compound & symmetry & system & theory & magnetic moment [μB/atom] & experiment \\
\hline
LaMn$_{2}$PbO$_{6}$ & R32, no. 155 & - & PBE+U & 0.70 & La0.5Pb0.5MnO3 (alloy, R-3c): saturation moment per atom = 0.63 μB (dc magnetometry) \\
huntite-type GdGa$_{3}$B$_{4}$O$_{12}$ & - & - & PBE+U & 0.35 & - \\
La$_{2}$ZnVO$_{6}$ & P4/mmm, no. 123 & - & hybrid DFT (HSE06) & 0.10 & - \\
Hf$_{5}$Co$_{4}$Ni & P4/mmm, no. 123 & under biaxial strain of +3% in the (001) plane & DFT (PBEsol) & 0.00 & - \\
MnNi$_{6}$Al & P4/mmm, no. 123 & - & DFT (PBE) & 0.65 & Mn0.5Al0.5Ni3 (alloy, Pm-3m): saturation moment per atom = 0.465 μB (Spontaneous magnetisation extrapolated to 0 K) \\
MoVSe$_{4}$ & P$\bar{6}$m2, no. 187 & - & DFT-LDA & 0.12 & - \\
VZrSe$_{4}$ & - & nanosheet, both in-plane lattice constants changed by +1.2% & DFT (PBE) & 0.18 & - \\
Li$_{5}$FeNi$_{4}$O$_{10}$ & R$\bar{3}$m, no. 166 & - & PBE+U & 0.45 & - \\
Mn$_{2}$Co$_{3}$Ni$_{3}$ & Pmm2, no. 25 & - & DFT (r2SCAN) & 1.71 & - \\
VHfTaSe$_{6}$ & P3m1, no. 156 & - & DFT-LDA & 0.10 & - \\
Y2FeAl3 & R-3m & - & LDA (VWN) & 0.31 & - \\
MnP-type FeAs & Pnma, no. 62 & under biaxial strain of -1.2% in the (010) plane & DFT-LDA & 0.00 & - \\
Fe3Co2Ni & P2/m & +2% biaxial strain in the (100) plane & DFT-LDA & 2.06 & - \\
Mn$_{6}$AuAlC$_{2}$ & P4/mmm, no. 123 & - & DFT (PBE) & 1.06 & - \\
RuNbO$_{4}$ & Cmmm, no. 65 & +1.5% shear, axes [001] and [010] & DFT (PBE) & 0.17 & - \\
pyrolusite (MnO$_{2}$) & - & (001) plane strained biaxially by -1.5%, remaining dimensions unchanged & LDA+U & 0.00 & - \\